Simulation summary

When trigonal Cu2InGaO4 (P-3m1, no. 164) is calculated with GW (G0W0@PBEsol), the calculated smallest direct gap is 1.982 eV.
Measurements on MgZnO2 (alloy, P63mc) find a band gap of 4.5 eV (film). When trigonal MgZnO2 (P3m1, no. 156) (ε_biax = -0.8% in the (0001) plane) is calculated with HSE06+D4, the calculated smallest direct gap is 3.076 eV.
As measured, unstrained BaZr0.5Sn0.5O3 (alloy, Pm-3m) has a band gap of 4.2 eV (UV-vis diffuse reflectance at room temperature). When tetragonal Ba2ZrSnO6 (P4/mmm, no. 123) (ε_biax = +2.4% in the (110) plane) is calculated with WC, the calculated smallest direct gap is 3.223 eV.
When LiF (Fm-3m) is measured, the band gap is 13.7 eV (single crystal, optical absorption). When cubic LiF (Fm-3m, no. 225) is calculated with DFT-LDA, the calculated smallest direct gap is 9.148 eV.
Experiment gives MgGeO3 (Pbca) at ambient pressure an optical gap of 5.68 eV (polycrystal, 295 K, diffuse reflectance). We ran PBE0@PBE on ilmenite-type MgGeO3 (R-3) (at 3 GPa) and found that its calculated smallest direct gap is 6.735 eV.
When orthorhombic Ca2OF2 (Cmmm, no. 65) (P = 3 GPa) is calculated with DFT (PBEsol), the calculated smallest direct gap is 3.412 eV.
We ran PBE+D3(BJ) on BiNbBr8 (C2/m) (-1.5% biaxial strain in the (001) plane) and found that its calculated smallest direct gap is 0.456 eV.
We ran HSE06@PBE on a sheet of MoS2 (-2.4% biaxial strain in its plane) and found that its calculated smallest direct gap is 2.702 eV.